CSi7 (space group Pmm2, #25)
functional: DFT (PBEsol)
average volume per atom: 17.1 Å^3/atom

CaPbTi2O6 (space group P4/mmm, #123), at 2 GPa
functional: MACE-MPA-0 (machine-learned potential)
average volume per atom: 12.0 Å^3/atom

Mg3CdZn2Se6 (space group P3m1, #156)
functional: r2SCAN meta-GGA
average volume per atom: 25.5 Å^3/atom

MoSn3S8 (space group R-3m)
functional: PET-MAD-S 1.6 (machine-learned potential)
average volume per atom: 23.6 Å^3/atom

Ni2SeS (space group P-6m2), +3% uniaxial strain along [1-100]
functional: DFT (PBE)
average volume per atom: 14.5 Å^3/atom

ordered Zr0.5Ti0.5O2 (space group P-4m2, #115), at 2 GPa
functional: DFT (PBE)
average volume per atom: 10.7 Å^3/atom

ordered W0.5Mo0.5S1.5Se0.5 (space group P3m1, #156), under biaxial strain of -4.5% in the (0001) plane
functional: PBE+D3(BJ)
average volume per atom: 16.6 Å^3/atom

SnS2 (space group P42/mnm, #136)
functional: DFT (PBE)
average volume per atom: 25.0 Å^3/atom

CoCuAl2 (space group P4/mmm, #123)
functional: SevenNet-0 (machine-learned potential)
remark: doubtful: it relaxed to a cell whose proportions differ from the given one's by over 8%
average volume per atom: 12.5 Å^3/atom

Rb2SrPbBr6 (space group P21/c, #14), [100] axis strained uniaxially by -2.4%
functional: DFT (PBE)
average volume per atom: 39.5 Å^3/atom

NbTi2MoC4 (space group Cmm2)
functional: DFT (PBEsol)
average volume per atom: 10.7 Å^3/atom

TlAuNAs (space group R3m), at 3 GPa
functional: DFT (PBEsol)
average volume per atom: 19.5 Å^3/atom

wurtzite CdSe (space group P63mc, #186)
functional: DFT (PBE)
average volume per atom: 29.6 Å^3/atom
lab value: volume = 28.05 Å³/atom (diffraction)

ordered Cs0.5Rb0.5CrF4 (space group Pmmn, #59)
functional: PBE+U
average volume per atom: 16.5 Å^3/atom

KLaTi2O6 (space group P4/mmm, #123), under biaxial strain of +1.2% in the (001) plane
functional: DFT (PBEsol)
average volume per atom: 12.0 Å^3/atom

MoCr3O8 (space group Pm, #6)
functional: DFT (PBE)
average volume per atom: 11.2 Å^3/atom

TaWRh6 (space group P4/mmm)
functional: DFT (PBEsol)
average volume per atom: 14.1 Å^3/atom

TaWMo2 (space group P2/m, #10)
functional: DFT (PBE)
average volume per atom: 16.4 Å^3/atom

ordered Sn0.1Ge0.9 (space group R3m, #160)
functional: MACE-MPA-0 (machine-learned potential)
average volume per atom: 24.5 Å^3/atom

ordered Hf0.5Zr0.5O2 (space group P21/m, #11)
functional: MACE-MPA-0+D3(BJ) (machine-learned potential)
average volume per atom: 11.3 Å^3/atom

beta-Si3N4 (space group P63/m, #176)
functional: PBEsol+D3(BJ)
average volume per atom: 10.3 Å^3/atom
lab value: volume = 10.39 Å³/atom (200 K, diffraction)

Ga2AlBAs4 (space group Pm, #6), at 6 GPa
functional: PET-OMat-S (machine-learned potential)
average volume per atom: 19.6 Å^3/atom

ordered In2S1.5Te1.5 (space group Cm, #8), under biaxial strain of -2% in the (100) plane
functional: MACE-MPA-0+D3(BJ) (machine-learned potential)
average volume per atom: 25.9 Å^3/atom

GaN, under biaxial strain of +1% in the (0001) plane
functional: RPBE+D3
average volume per atom: 12.3 Å^3/atom
lab value: unstrained GaN (P63mc): volume = 11.52 Å³/atom (diffraction)